formula & space group & system & method & remark & result & measured \\
\hline
Mg$_{4}$H$_{7}$F & Amm2, no. 38 & Ag$_{Mg}$ (site 1 of 3), sublattice concentration 1/8 & r2SCAN & - & theoretical largest E$_{g}$ near the Fermi energy 2.796 eV; theoretical highest occupied to lowest unoccupied eigenvalue gap 0.329 eV & - \\
w-boron nitride & P6$_{3}$mc, no. 186 & (11$\bar{2}$0) facet, film thickness 7.6 Å & HSE06@PBE & - & IP 7.5 eV & - \\
ordered Cd$_{0.5}$Hg$_{0.5}$S$_{0.5}$Te$_{0.5}$ & R3m, no. 160 & (11$\bar{2}$0) facet, film thickness 6.6 Å & PBEsol & - & CBM depth below vacuum 4.4 eV & - \\
ordered SnS$_{1.75}$Se$_{0.25}$ & Pm, no. 6 & Bi$_{Sn}$ (site 4 of 4), sublattice concentration 1/8 & PBE+D3(BJ) & - & substitutional energy 1.2 eV & - \\
Al$_{4}$InYN$_{6}$ & Cm, no. 8 & - & PBEsol & - & harmonic mean of the directional hole effective masses 1.333 m_0 & - \\
LiPSe$_{2}$ & Cc, no. 9 & ε$_{biaxial}$ = +2.4%, strain plane (100) in the ordered-cell basis & HSE06@PBE & - & theoretical largest E$_{g}$ near the Fermi energy 1.773 eV; theoretical highest occupied to lowest unoccupied eigenvalue gap 1.773 eV & - \\
Ag4Br3Cl & Pm-3m & - & LDA & - & mixing energy relative to AgCl and AgBr in the Fm$\bar{3}$m structure 6.889 meV/atom & - \\
tantala & Pmmn, no. 59 & - & HSE06 & - & theoretical largest E$_{g}$ near the Fermi energy 3.767 eV; theoretical highest occupied to lowest unoccupied eigenvalue gap 3.767 eV & Ta2O5 (phase not stated): band gap 3.9 eV \\
NiMoSi & F$\bar{4}$3m, no. 216 & - & PBE & - & average DOS within approximately ±0.2 eV of the Fermi level 0.896 states/eV per atom; mean magnitude of the group velocity on the Fermi surface 1.964 10⁵ m/s; spin polarization ratio near the Fermi energy 25.35 %; largest local spin magnetic moment μ$_{spin}$ 0.897 μB & - \\
ordered Cd$_{0.5}$Zn$_{0.5}$Te & P3m1, no. 156 & (11$\bar{2}$0) facet, film thickness 4.5 Å & HSE06 & - & theoretical minimum direct band gap 3.195 eV & - \\
carbon & Fd$\bar{3}$m, no. 227 & (111) facet, 10.3 Å layer with hydrogen surface passivation & HSE06@PBE & - & theoretical E$_{gap}$ 3.4 eV & bulk C (diamond, Fd-3m): band gap 5.47 eV \\
ordered Ge$_{1.5}$Si$_{1.5}$N$_{4}$ & R3, no. 146 & Bi$_{Si}$, sublattice concentration 1/6 & PBE & - & theoretical largest E$_{g}$ near the Fermi energy 1.070 eV; theoretical highest occupied to lowest unoccupied eigenvalue gap 0.000 eV & - \\
NiCoV$_{2}$Si$_{2}$ & P$\bar{4}$m2, no. 115 & - & r2SCAN & doubtful & average DOS within approximately ±0.4 eV of the Fermi level 0.526 states/eV per atom; spin polarization ratio near the Fermi energy 78.22 % & - \\
pyrite-type platinum diantimonide & - & neutral V$_{Sb}$, periodic cell with 24 atoms & r2SCAN & - & average DOS within approximately ±0.4 eV of the Fermi level 0.276 states/eV per atom & - \\
Fe$_{2}$Cr & - & (10-10) film, approx. thickness: 10 Å, orientation: {211} (parent cubic basis) & r2SCAN & doubtful & average DOS within approximately ±0.2 eV of the Fermi level 0.835 states/eV per atom; spin polarization ratio near the Fermi energy 9.57 %; largest local spin magnetic moment μ$_{spin}$ 2.716 μB & - \\
MoNbAs$_{2}$ & P$\bar{6}$m2, no. 187 & - & PBEsol & - & atomic volume 16 A^3/atom & - \\